Simulation summary

PET-OMat-S (machine-learned potential) predicts that TaNbGa6 [Cmme] (2 + 2 superlattice) has a mean atomic volume of 16.1 Å³ per atom. PET-OMat-S (machine-learned potential) gives Li2Mg2BiAs [P21/m] (2 + 2 superlattice) a mean atomic volume of 20.4 Å³ per atom. rigid-ion Morse (force field) predicts that zinc metasilicate [C2/m] (remark: doubtful: it relaxed to a cell whose proportions differ from the given one's by over 8%) has a mean atomic volume of 10.8 Å³ per atom. In the lab, ZnSiO3 (C2/c) shows a volume of 11.05 Å³/atom (diffraction). MACE-MPA-0 (machine-learned potential) gives Zn2Th [P6/mmm] a mean atomic volume of 21.3 Å³ per atom. Experiment gives Zn2Th (P6/mmm) a volume of 21.71 Å³/atom (diffraction). MACE-MPA-0 (machine-learned potential) gives Al2AsP [P3m1] (2 + 2 superlattice) a mean atomic volume of 22.1 Å³ per atom. SevenNet-0 (machine-learned potential) predicts that ZnMgO2 [P-6m2] has a mean atomic volume of 11.6 Å³ per atom. SevenNet-l3i5+D3(BJ) (machine-learned potential) gives Pb2HfZrO6 [P4mm] (1 + 1 superlattice) a mean atomic volume of 14.6 Å³ per atom. r2SCAN+D3(BJ) gives Sb2TaNbC4 [P3m1] (2 + 2 superlattice) a mean atomic volume of 18.4 Å³ per atom.